Formula, Symmetry, System, Method, Remark, ω_max(Γ) [cm^-1], measured
orthorhombic gold lithium selenide (AuLi3Se2), "Cmme, No. 67", -, PET-OMat-S (machine-learned potential), without LO-TO splitting, 510, -
Co2CuAl2, R-3m, -, PET-OMat-S (machine-learned potential), without LO-TO splitting, 367, -
WSe2, -, sheet, DFT (PBE), without LO-TO splitting, 289, -
rhombohedral As4CdIn4O, "R3m, No. 160", -, MACE-MPA-0 (machine-learned potential), without LO-TO splitting, 477, -
tetragonal mercury fluoride (HgF2), "P42/mnm, No. 136", -, DFT (PBEsol), doubtful; without LO-TO splitting, 479, -
tetragonal ordered Sn0.1Si0.9, "I-4, No. 82", -, PET-OMat-S (machine-learned potential), without LO-TO splitting, 492, -
tetragonal barium hafnium niobium oxide (Ba2HfNbO6), "P4/mmm, No. 123", -, r2SCAN meta-GGA, without LO-TO splitting, 676, -
rhombohedral ordered Al1.5Ga0.5S3, "R3, No. 146", "ε_[0001] = +2.25%, uniaxial", DFT (PBE), without LO-TO splitting, 374, -
tetragonal Ge2PbSi, "P-4m2, No. 115", -, PET-OMat-S (machine-learned potential), without LO-TO splitting, 333, -
Pt8In2Bi, P4/mmm, -, PET-OMAD-S (machine-learned potential), without LO-TO splitting, 185, -
cubic BaClF, "F-43m, No. 216", at 4 GPa, DFT (PBE), without LO-TO splitting, 225, -
rhombohedral aluminum oxide (Al2O3), "R3m, No. 160", "ε_[0001] = +2.4%, uniaxial", PW91, without LO-TO splitting, 840, "unstrained Al2O3 (corundum, R-3c): highest zone-centre phonon 751 cm⁻¹ (ceramic, Raman backscattering)"